ScIn$_5$Al$_6$O$_{18}$ (scandium indium aluminum oxide) in Pmc2$_1$
functional: HSE06
calculated density: 6.13 g/cc
ΔE vs. competing phases: 54 meV/atom

Ge$_3$Se$_7$ in C2
functional: r2SCAN+rVV10
formation enthalpy: -0.3 eV atom⁻¹

Sn2RuSe6 in C2/m
functional: r2SCAN+rVV10
calculated density: 6.16 g/cc
ΔE vs. competing phases: 59 meV/atom
atomisation energy per atom: 3.74 eV atom⁻¹
Fermi-level density of states: 0.06 per eV per atom

Cr$_3$TaSe$_8$ (chromium tantalum selenide) in P6$_3$/mmc
functional: r2SCAN
V/N: 22 Å3/atom

Ba$_2$MoTcO$_6$ (barium molybdenum technetium oxide) in I4/mmm
functional: r2SCAN
remark: the magnetic order is undecided
highest magnetic moment on any atom: 1.40 Bohr magnetons
J$_s$: 0.09 T
magnitude of the spin polarization at the Fermi level: 100 %

LiZrON in Pmmn
functional: r2SCAN+rVV10
theoretical energy gap: 2.1 eV

ZnSi$_2$Bi$_2$ in P-1
functional: r2SCAN+rVV10
V/N: 25 Å3/atom

BaMnRuH$_6$ (barium manganese ruthenium hydride) in Cc
functional: r2SCAN
calculated density: 4.83 g/cc
ΔE vs. competing phases: -28 meV/atom
atomisation energy per atom: 3.24 eV atom⁻¹

Co3Ni in I4/mmm
functional: r2SCAN
calculated density: 9.15 g/cc
ΔE vs. competing phases: 16 meV/atom
atomisation energy per atom: 4.71 eV atom⁻¹
Fermi-level density of states: 0.74 per eV per atom

Bi$_2$ZnTiO$_6$ (bismuth zinc titanate) in P1
functional: r2SCAN+D4
shear modulus μ: 31 GPa
elastic modulus (E): 75 GPa

3R-niobium disulfide
functional: r2SCAN+rVV10
bulk elastic modulus: 51 GPa
measured: bulk modulus = 57 GPa (3-layer polytype, powder X-ray diffraction in a diamond anvil cell to 14 GPa)

Cu$_3$AsP in P4/nmm
functional: r2SCAN+rVV10
calculated density: 6.75 g/cc
ΔE vs. competing phases: 108 meV/atom
atomisation energy per atom: 3.76 eV atom⁻¹
Fermi-level density of states: 0.41 per eV per atom

Na$_2$Mg(SO$_3$)$_2$·2H$_2$O in P-1
functional: r2SCAN+rVV10
shear modulus μ: 18 GPa
elastic modulus (E): 46 GPa

BaMoS$_3$ (barium molybdenum sulfide) in P-1
functional: r2SCAN
calculated density: 4.51 g/cc
ΔE vs. competing phases: 83 meV/atom
atomisation energy per atom: 4.78 eV atom⁻¹
Fermi-level density of states: 0.13 per eV per atom

NiAu$_2$As$_2$ (nickel gold arsenide) in P2$_1$/c
functional: r2SCAN+rVV10
formation enthalpy: 0.0 eV atom⁻¹

pyrochlore Mn$_2$Sc$_2$O$_7$
functional: r2SCAN
spin-spiral energy gain over the lowest collinear state: 0.2 meV per magnetic atom